DFT results

At the GGA-PBE level, O9 Ru2 Sr3 Ti1 (space group Cmmm) shows a computed E_gap of 0.00 eV.
When W0.5Mo0.5Se2 (monolayer, P63/mmc) is measured, the optical gap is 1.65 eV (monolayer, 12 K, photoluminescence). At the PBEsol0 level, ordered W0.5Mo0.5Se2 (space group P-6m2) shows a computed E_gap of 2.03 eV.
In experiments on unstrained Al1 P1 (zincblende, F-43m), the band gap is 2.52 eV (300 K, indirect). According to HSE, Al1 P1 (space group P63mc) (in the unit cell of AlAs) has a computed E_gap of 2.79 eV.
According to r²SCAN, ordered Sn0.75Si0.25O2 (space group P2/m) has a computed E_gap of 2.21 eV.
According to vdW-DF-cx, BiSbGa2Te6 (space group Pm) has a computed E_gap of 0.00 eV.
According to GGA-PBE, In4Al2As3Sb3 (space group Cm) has a computed E_gap of 0.00 eV.
In experiments on SiC (F-43m), the band gap is 2.3 eV (β, sphalerite, 298 K). According to GW (G0W0 from PBE), 3C-SiC has a computed E_gap of 2.23 eV.
According to GGA-PBE, Bi4 Cr1 Eu2 Mn1 (space group Imm2) has a computed E_gap of 0.00 eV.
At the GGA-PBEsol level, Co4 Ga1 Mn2 Si1 (space group R-3m) shows a computed E_gap of 0.00 eV.
As measured, unstrained Sb2SeTe2 (R-3m) has a band gap of 0.34 eV (296 K, optical transmission). At the PBE+D3(BJ) level, tetradymite-type Sb2SeTe2 (+1.5% shear deformation between [11-20] and [0001]) shows a computed E_gap of 0.00 eV.
Experiment gives unstrained Mn1 Te1 (NiAs type, P63/mmc) a band gap of 1.27 eV. At the rVV10 level, Mn1 Te1 (space group Cmcm) ((001)-plane biaxial strain: +4.5%) shows a computed E_gap of 0.00 eV.
According to GGA-PBEsol, Pb2SnHgTe4 (space group Imm2) has a computed E_gap of 0.00 eV.
According to r²SCAN, Nb1 Sb1 Te4 (space group P-6m2) has a computed E_gap of 0.00 eV.
According to HSE, Y3Sc2InN6 (space group P3m1) (+1% biaxial strain in the (0001) plane) has a computed E_gap of 1.49 eV.
At the GGA-PBE level, Ag1 Mn1 (space group R-3m) (remark: not the ground state) shows a computed E_gap of 0.00 eV.
According to GGA-PBE, WTi3O8 (space group C2/m) (+2.25% biaxial strain in the (010) plane) has a computed E_gap of 0.00 eV.